When spinel ZFO in Fd-3m (DFT+U geometry obtained with the r2SCAN functional) is calculated with G₀W₀@r2SCAN with spin-orbit coupling, the calculated band gap is 2.38 eV. In the lab, it shows a band gap of 1.92 eV (spinel).

We ran rev-vdW-DF2 on Ba3Dy2P4S16 in Pbcn (remark: 4f levels left out) and found that its calculated band gap is 2.23 eV.

When Cs3Bi2I6Cl3 in P-3m1 is calculated with BLYP (remark: it relaxed far from the starting structure), the calculated band gap is 2.19 eV. Experimentally, Cs3Bi2I6Cl3 (P-3m1) has a band gap of 2.07 eV.

We ran vdW-DF-cx on NiCO3 in R-3c and found that its calculated band gap is 1.51 eV.

We ran vdW-DF-cx on avicennite (thallic oxide) and found that its calculated band gap is 0.00 eV. When it is measured, the band gap is 1.6 eV (avicennite).

When BaMnF4 in Cmc21 is calculated with DFT-HSE06, the calculated band gap is 5.23 eV.

When scheelite-type SrMoO4 in I41/a (on the r2SCAN structure) is calculated with TASK, the calculated band gap is 4.61 eV.

We ran PBE0 on orthorhombic lanthanum indate and found that its calculated band gap is 5.06 eV.

When HoNiSb in F-43m is calculated with HSE06, corrected for spin-orbit coupling (remark: 4f levels left out), the calculated band gap is 0.42 eV. Experiment gives HoNiSb (F-43m) a band gap of 0.15 eV (thermal activation gap).

When Ni3TeO6 (nickel orthotellurate) in R3 is calculated with PBE0, the calculated band gap is 4.27 eV. Experimentally, Ni3TeO6 (R3) has a band gap of 2.6 eV (single crystal, optical transmittance).

We ran DFT-HSE06 on barium niobium oxide (Ba5Nb4O15) in P-3m1 (geometry: r2SCAN) and found that its calculated band gap is 4.15 eV. Measurements on it find a band gap of 3.85 eV (layered perovskite).

We ran DFT-HSE06 on defect chalcopyrite HgIn2Te4 in I-4 (on the r2SCAN+rVV10 structure) and found that its calculated band gap is 1.26 eV. Experiment gives it a band gap of 0.86 eV.

We ran MS2 on barium zinc vanadium oxide (Ba2ZnV2O8) in P21/c and found that its calculated band gap is 3.81 eV.

We ran B3LYP on α-SnO in P4/nmm (remark: it relaxed far from the starting structure) and found that its calculated band gap is 3.56 eV. Measurements on SnO (P4/nmm) find a band gap of 0.7 eV.

We ran G₀W₀@HSE06 on marcasite-type osmium diantimonide (geometry: r2SCAN) and found that its calculated band gap is 0.79 eV. In the lab, it shows a band gap of 0.2 eV.

When scheelite-type barium tungstate in I41/a (geometry: r2SCAN) is calculated with evGW0, the calculated band gap is 7.72 eV.